Computed values

[DFT-PBEsol] SnSiO4 [R-3m]: lowest optical phonon at the zone centre (negative if imaginary) = -131.4 cm⁻¹
[LAK] B2CTe [P3m1]: density of states within about 0.2 eV of the Fermi level = 0.203 states/eV per atom, mean Fermi velocity = 6.697 10⁵ m/s
[LDA+U] Ti2SrBaO6 [P4/mmm]: volume = 12 Å³ per atom
[DFT (r2SCAN)] Cs2SiF6 [Fm-3m], at 10 GPa: volume = 15 Å³ per atom [observed: Cs2SiF6 (Fm-3m) at ambient pressure: volume = 19.52 Å³/atom (diffraction)]
[HSE06@PBE] phenacite-type Ge3N4, +1.2% biaxial strain in the (0001) plane: theoretical smallest direct gap = 3.140 eV
[DFT-PBE] CaH4ZnO4, nanosheet, -0.5% biaxial strain in its plane (remark: doubtful): hole mass (harmonic mean over directions) = 1.296 m_e
[SCAN] Sn2GeC [Pmm2] (remark: doubtful): density of states within about 0.2 eV of the Fermi level = 0.295 states/eV per atom, mean Fermi velocity = 7.634 10⁵ m/s
[PET-OMat-S (machine-learned potential)] AgF [Pm-3m], -2% biaxial strain in the (001) plane (remark: without LO-TO splitting): top optical phonon = 145 cm⁻¹ [observed: unstrained AgF (Fm-3m): zone-centre TO phonon = 176 cm⁻¹ (low temperature)]